First-principles data

Crystal, Space group, System, Theory, Remark, Result, measured
Al1 B4 Mn3, "Pmmm, orthorhombic", -2% biaxial strain in the (001) plane, PBEsol, -, net magnetization 0.26 μB/atom, -
Ag3 Au1 Ca1 In2 Mg1, "R-3m, rhombohedral", -, SevenNet-0 (machine-learned potential), -, highest zone-center phonon frequency of the computed cell 191.7 1/cm, -
CdMg3Se4, I-42m, -, HSE06, -, calculated bandgap energy 3.04 eV, -
Au1 Ba2 Br1 S2, "R-3m, rhombohedral", -, SevenNet-0 (machine-learned potential), without LO-TO splitting, highest Γ-point phonon frequency 355 1/cm, -
Pb1 Te2 Zn1, "R-3m, rhombohedral", at 0.5 GPa, r2SCAN, -, calculated bandgap energy 0.00 eV, -
C₂₂H₁₂S₂, "P2₁, monoclinic", +3% shear strain between [010] and [100], SCC-DFTB+LJ (tight binding), "doubtful: the cells may differ in a second way, such as a distortion that only some of them made, so their differences needn't come from the stated change", directionally averaged hole effective mass (harmonic mean) 3.374 m0, -
Au1 Eu1 F1 Te1, "P4/nmm, tetragonal", -, PBEsol+SOC, -, N(E) within ~0.2 eV of E_F 1.029 states/eV per atom; largest local spin magnetic moment μ_spin 6.571 Bohr magnetons; maximum magnitude of the site-projected orbital moment 0.167 Bohr magnetons, -
Cl6 K1 Na2 Y1, "R3, rhombohedral", -1.5% biaxial strain in the (0001) plane, MACE-MPA-0 (machine-learned potential), -, atomic volume 29.2 A^3/atom, -
S1 Se5 Sn2 Ti1, "P3m1, trigonal", -, LDA, -, minimum optical phonon frequency ω_min at the Γ point (imaginary modes negative) 20.05 1/cm, -
Au2 V1, "Cmcm, orthorhombic", "+3.6% biaxial strain in the (010) plane, other dimensions held", r2SCAN, -, N(E) within ~0.4 eV of E_F 0.535 states/eV per atom, -
Ca1 O4 W1, "I4₁/a, tetragonal", -, WC, -, atomic volume 12.8 A^3/atom, "volume = 13.02 Å³/atom (298 K, diffraction)"
C₆H₆N₂O₂, "Pna2₁, orthorhombic", at 2 GPa, r²SCAN+D3(BJ), doubtful: two programs disagree under rVV10, directionally averaged hole effective mass (harmonic mean) 4.654 m0, -